Simulation summary

We ran r²SCAN+D3(BJ)-ATM on the (10-11) facet of rhombohedral Bi (15.1 Å thin film) and found that its E_vac − EF is 4.3 eV. As measured, Bi (rhombohedral, R-3m) has a work function of 4.34 eV.
When the (110) facet of Au-Ag-Sn compound Au2AgSn (Cmcm, #63) (10.2 Å thin film) is calculated with GGA-PBEsol (remark: doubtful), the E_vac − EF is 4.7 eV.
We ran GGA-PBEsol on the (010) facet of TaWMoP3 (tantalum tungsten molybdenum phosphide) (Amm2, #38) (9.7 Å thin film) and found that its E_vac − EF is 4.5 eV.
We ran LDA on an isolated sheet of HfSeTe (P3m1, #156) (3-layer-thick film) (remark: doubtful) and found that its E_vac − EF is 5.0 eV.
When the (001) surface of NiB (Cmcm) (4.5 Å film) is calculated with GGA-PBEsol, the E_vac − EF is 5.3 eV.
When the (110) facet of face-centered cubic Pt (12.5 Å thin film) is calculated with GGA-PBE, the E_vac − EF is 5.4 eV. In experiments on it, the work function is 5.4 eV ((110) face).
When P substituting for S (PS) (3-fold site) in a sheet of Bi2S3 (bismuth sulfide) (dopant: P, 4.76%) is calculated with LDA (remark: doubtful), the E_vac − EF is 6.5 eV.
When the (0001) facet of hexagonal close-packed Zn (14.8 Å thin film) is calculated with PBE+D3(BJ), the E_vac − EF is 4.1 eV. In experiments on the (0001) surface of Zn (P63/mmc), the work function is 4.4 eV (single crystal, (0001) face, photoemission).
When an isolated sheet of Mo3ReS8 (molybdenum rhenium sulfide) is calculated with GGA-PBE, the E_vac − EF is 4.4 eV.
We ran GGA-PBE on the (110) facet of Heusler Co2SnTi (8.6 Å thin film) and found that its E_vac − EF is 4.2 eV.
We ran GGA-PBEsol on the (001) facet of MnS2 (manganese sulfide) (Fd-3m, #227) (4.7 Å thin film) and found that its E_vac − EF is 5.5 eV.
When the (110) facet of rock-salt AsSn (12.1 Å thin film) is calculated with GGA-PBEsol, the E_vac − EF is 4.5 eV.